{"compound": "YNbO₄", "space_group": "P2/c", "method": "HSE06", "formation energy [eV/atom]": -3.3}
{"compound": "Ba₂PtSn₆", "space_group": "P3̄m1", "method": "r²SCAN+rVV10", "G [GPa]": 25, "E [GPa]": 62}
{"compound": "CuGeAsS", "space_group": "Pca21", "system": "(010) surface", "method": "r2SCAN", "remark": "on (010), C next to Cu, H to Cu and S", "kinetic barrier to dissociative adsorption of CH₄ gas with the r2SCAN meta-GGA [eV]": 2.185, "dissociation barrier of adsorbed CH₄ (r2SCAN) [eV]": 2.27, "r2SCAN TS energy for CH₄ dissociation relative to the gas-phase molecule and clean surface [eV]": 2.18}
{"compound": "MgHg₂S₃", "space_group": "Imm2", "method": "PBE0", "computed bandgap [eV]": 2.1}
{"compound": "Sc2Ti2N3", "space_group": "C2/m", "system": "(201) surface", "method": "r2SCAN", "WF [eV]": 3.1}
{"compound": "In₉SnTe₆", "space_group": "I4/m", "method": "r²SCAN+rVV10", "degree of elongation of the equilibrium particle shape": 1, "ECS flatness": 1.07, "average surface energy γ_avg of the Wulff particle [J m⁻²]": 0.355, "E_form (5 nm NP) [eV/atom]": -0.155, "particle sphericity from the Wulff construction": 0.95}
{"compound": "hexagonal MnNiGa", "method": "r2SCAN", "formation energy [eV/atom]": -0.4}
{"compound": "MgTi(PO₄)₂", "space_group": "Pmc2₁", "method": "r²SCAN+U", "volume per atom [Å³/atom]": 12}
{"compound": "Fe₅Ni₃(2 2 1) surface", "space_group": "Cmmm", "method": "r2SCAN", "WF [eV]": 4.8}
{"compound": "Ce₃O₂Se₃(1 1 2) surface", "space_group": "I4/mmm", "method": "r2SCAN", "WF [eV]": 3.8}
{"compound": "Nb5CuSn3", "space_group": "P63/mcm", "system": "(11-20) surface", "method": "r²SCAN+rVV10", "surface energy [J m⁻²]": 2.1}
{"compound": "ZrMoN₂", "space_group": "R3̄m", "method": "r2SCAN", "formation energy [eV/atom]": -1.1}
{"compound": "Ba₁₆ZrSn₇O₃₂(2 0 1̄) surface", "space_group": "C2/m", "method": "r2SCAN", "ionization potential (IP) [eV]": 3.8}
{"compound": "In₅Sn₂Bi₅(0 1 0) surface", "space_group": "C2/m", "method": "r²SCAN+rVV10", "surface energy [J m⁻²]": 0.4}
{"compound": "TiRh₅", "space_group": "Cmmm", "method": "r2SCAN", "net magnetization [μ_B/atom]": 0.0}
{"compound": "Cu2ZnSnSeS3", "space_group": "P1", "system": "(01-1) surface", "method": "r2SCAN", "surface energy [J m⁻²]": 0.5}
{"compound": "double perovskite Ca₃TeO₆", "method": "HSE06+D3", "computed minimum vertical gap between the valence and conduction bands [eV]": 6.11, "computed band gap with SOC [eV]": 5.80, "ρ_calc [g/cc]": 4.54, "E_hull (compound itself excluded from the hull) [meV per atom]": -76}
{"compound": "Zr₃Al₃N", "space_group": "Fd3̄m", "method": "r2SCAN", "net magnetization [μ_B/atom]": 0.0}
{"compound": "CsLaP2S6", "space_group": "P21/c", "method": "an estimate of Ce³⁺'s light (r²SCAN+U ΔSCF and a learned potential's force constants)", "predicted Stokes shift ΔS of the Ce³⁺ activator [eV]": 0.21, "estimated PL linewidth of each Ce(III) doublet component at room temperature [meV]": 178}
{"compound": "Sc₂MoO₆(101̄0) surface", "space_group": "P321", "method": "PET-MAD, on structures that it relaxed and DFT didn't", "remark": "on (10−10), C next to Sc, H to O", "machine-learned force field (MLFF) energy of side-by-side CH₄ dissociation products at MLFF-optimized geometries [eV]": 0.29}
{"compound": "HgCd₂Se₃", "space_group": "Cc", "method": "HSE06", "computed minimum vertical gap between the valence and conduction bands [eV]": 0.93, "computed band gap with SOC [eV]": 0.81}
{"compound": "Ga₄SnC₄", "space_group": "P6₃mc", "method": "HSE06", "computed minimum vertical gap between the valence and conduction bands [eV]": 1.91, "computed band gap with SOC [eV]": 1.35}
{"compound": "Li₂CdSb(1 1 0) surface", "space_group": "Fm3̄m", "method": "r²SCAN+rVV10", "surface energy [J m⁻²]": 0.6}
{"compound": "Ba2Nb5O9", "space_group": "P4/mmm", "system": "(001) surface", "method": "r2SCAN", "remark": "on the BaO side of (001), N next to Ba, H to O", "DFT-r2SCAN energy of side-by-side NH₃ dissociation products [eV]": -0.22}
{"compound": "ZrBeB", "space_group": "P6̄m2", "method": "r2SCAN", "G [GPa]": 162, "E [GPa]": 372}
{"compound": "ordered Ba₀.₅Sr₀.₅O", "space_group": "I4₁/amd", "method": "r2SCAN", "formation energy [eV/atom]": -2.8}
{"compound": "Nb18VGa11", "space_group": "C2", "method": "r2SCAN", "formation energy [eV/atom]": -0.4}
{"compound": "In3AsS3", "space_group": "Cm", "method": "HSE06", "computed minimum vertical gap between the valence and conduction bands [eV]": 1.32, "computed band gap with SOC [eV]": 1.24}
{"compound": "NaEuHg₆", "space_group": "P6̄m2", "method": "r2SCAN", "formation energy [eV/atom]": -0.3}
{"compound": "FeCo₂", "space_group": "P4/mmm", "method": "r2SCAN", "mean formation energy of a set of vacancies [eV]": 1.71}
{"compound": "Ni₂Te₄Br", "space_group": "C2/m", "method": "r²SCAN+rVV10", "volume per atom [Å³/atom]": 25}
{"compound": "Tb(SO₃)Cl", "space_group": "Pnma", "method": "HSE06", "remark": "4f levels left out", "computed minimum vertical gap between the valence and conduction bands [eV]": 6.40}